How well do first-principles methods describe SrMg2N2 (P-3m1)?

Lattice constant c
- calculated, DFT-PBEsol: 6.319 Å
- calculated, DFT-r2SCAN: 6.348 Å
- calculated, DFT-PBE: 6.397 Å
- experiment: 6.359 Å

Lattice constant a
- calculated, DFT-PBEsol: 3.605 Å
- calculated, DFT-r2SCAN: 3.61 Å
- calculated, DFT-PBE: 3.639 Å
- experiment: 3.622 Å